DFT results

Within hybrid DFT (HSE06), Na2SrV4O12 (space group P4/nbm) is found to have a theoretical band gap Eg of 4.48 eV. Within LDA (VWN), TiS2 (space group P-3m1) (-1.2% equibiaxial strain in (0001)) is found to have a density of states within about 0.2 eV of the Fermi energy of 0.226 states/eV per atom and a Fermi-surface average of vF of 3.879 10⁵ m/s. Within DFT (PBEsol), LuScTa2O8 (space group P2) is found to have an electron effective mass m* of 1.60 m0. Experiment gives SiO2 (P3121) a formation enthalpy of -910.9 kJ/mol, or -3.147 eV/atom (298 K, Kubaschewski thermochemical tables). SiO2 (space group P6222) was studied in DFT (r2SCAN) (remark: doubtful: it includes the strain energy of another functional's geometry), where its formation enthalpy equals -2.92 eV atom⁻¹. BaSbCl (space group Cc) (uniaxial strain ε = +1.5% along [010]) was studied in SevenNet-0+D3(BJ) (machine-learned potential) (remark: doubtful: it relaxed to a cell whose proportions differ from the given one's by over 8%), where its volume per atom equals 36.9 Å³/atom. TaCu3As2I2 (space group Cmm2) (+1.5% equibiaxial strain in (010)) was studied in DFT (r2SCAN), where its electron effective mass m* equals 1.20 m0. Within rev-vdW-DF2, SnPbI6 (space group R3) (-2.4% axial strain along [11-20] at fixed cross-section) (remark: doubtful) is found to have an electron effective mass m* of 0.81 m0. VTiTaC3 (space group I4mm) (+0.8% biaxial strain in the (001) plane) was studied in PET-OMat-S (machine-learned potential), where its total energy per atom referenced to zero strain equals 2.590 meV atom⁻¹ and its mean biaxial stress (tension positive) equals 4.986 GPa. Within DFT (PBEsol), a sheet of ReSeTe (remark: doubtful: the cell's symmetry or starting geometry may have kept it from a lower structure) is found to have an average distance from each atom to its closest neighbor of 2.559 Å, a vertical height h between the lowest and highest atoms of 3.195 Å, a lattice parameter a of 3.516 Å and a Re-site bond length averaged over the 6 nearest neighbours of 2.585 Å. Within PET-MAD-S 1.6 (machine-learned potential), Zn3As2S2Cl8 (space group C2/m) is found to have a lowest zone-centre optic mode frequency (negative when imaginary) of -116.9 cm^-1. FeSi-type RuSi (space group P213) was studied in DFT (PBE), where its volume per atom equals 13.3 Å³/atom. Within revPBE, hexagonal V2N (uniaxial strain ε = -0.5% along [11-20]) is found to have a density of states within about 0.2 eV of the Fermi energy of 0.538 states/eV per atom. NbS2 (space group P63/mmc) was studied in PBE+D3(BJ), where its volume per atom equals 18.1 Å³/atom. Within DFT (PBE), Bi2Ga3Au3 (space group Pmm2) is found to have a calculated density of 10.12 g/cm³, an average distance from each atom to its closest neighbor of 2.673 Å, a lattice parameter a of 4.661 Å, a cell length b of 8.232 Å, a c lattice constant of 5.211 Å and an average distance from the Bi site to its first coordination shell of 3.104 Å. Experimentally, AlAs (F-43m) has a volume of 22.67 Å³/atom (diffraction). Within DFT (PBEsol), zinc-blende AlAs (space group F-43m) is found to have a volume per atom of 23.0 Å³/atom. Al4PAs3 (space group P-43m) was studied in DFT (PBEsol) (remark: without LO-TO splitting), where its top zone-centre optical mode equals 395 cm^-1. CoRhRuTa (space group Pmmm) (under 5 GPa) was studied in DFT (LDA), where its theoretical band gap Eg equals 0.00 eV. Within PET-OMat-S+D3(BJ) (machine-learned potential), AlGaN2 (space group P3m1) (uniaxial strain ε = +1% along [0001]) is found to have a volume per atom of 11.0 Å³/atom. Y6ScGaN8 (space group R-3m) was studied in PET-OMAD-S (machine-learned potential), where its elastic stiffness constant C44 equals 92.24 GPa, its Poisson's ratio (Hill) equals 0.276, its longitudinal wave speed cL in a polycrystal equals 6.983 km/s, its polycrystalline shear wave velocity equals 3.884 km/s and its Debye temperature from elastic constants equals 544.1 K. Within MACE-MPA-0 (machine-learned potential), NbTaLi2Se6 (space group R3) is found to have a lowest zone-centre optic mode frequency (negative when imaginary) of 31.13 cm^-1. CaMgSc4Se8 (space group F-43m) was studied in PET-OMat-S (machine-learned potential), where its lowest zone-centre optic mode frequency (negative when imaginary) equals 59.43 cm^-1. Within DFT (PBEsol), Li2NbBiO6 (space group R-3) (-0.75% uniaxial strain along [0001]) is found to have a mh* (harmonic average over directions) of 2.066 m0, a total energy per atom referenced to zero strain of 0.333 meV atom⁻¹ and a stress along the uniaxial loading direction (positive for tension) of -1.082 GPa. Si3Sn (space group P-4m2) (+1.6% biaxial strain in the (001) plane, other dimensions held) was studied in HSE06@PBE, where its theoretical minimum direct band gap equals 1.021 eV. Within r2SCAN+D3(BJ), BiSbSe2Te (space group R3m) (-0.75% equibiaxial strain in (0001)) is found to have a volume per atom of 29.6 Å³/atom.